Computed values

Sr2Zn5Al5 in Pmmm, No. 47 / r²SCAN / ΔH_f: -0.24 eV atom⁻¹
MgPtO3 in R3c, No. 161 / r²SCAN / elastic shear modulus: 95 GPa / Young's modulus (Y): 247 GPa
La3NiCl3 in Pm-3m, No. 221 / r2SCAN+rVV10 / crystallographic density D_x: 4.84 g/cm3 / cohesive energy: 4.80 eV atom⁻¹ / density of states at the Fermi level: 1.145 per eV per atom
OsB2 in P6_3/mmc, No. 194 / rev-vdW-DF2 / cell volume per atom: 9.1 Å³/atom [observed: OsB2 (Pmmn): volume 9.14 Å³/atom (diffraction)]
La2Zn2O5 in Pnma / r2SCAN+rVV10 / elastic shear modulus: 44 GPa / Young's modulus (Y): 118 GPa
K2CuNbS4 in Fddd, No. 70 / HSE / theoretical minimum direct energy gap: 3.21 eV
K3SbS4 in I-43m, No. 217 / r2SCAN+rVV10 / crystallographic density D_x: 2.72 g/cm3 / ΔE vs. competing phases: 6 meV atom⁻¹ / cohesive energy: 3.31 eV atom⁻¹
Pu6Tl2C in Fm-3m, No. 225 / Meep, on r2SCAN / extinction ratio of the wire-grid polariser at a wavelength of 365 nm: 24.1 dB / wire grid polarizer transmission (365 nm): 65 %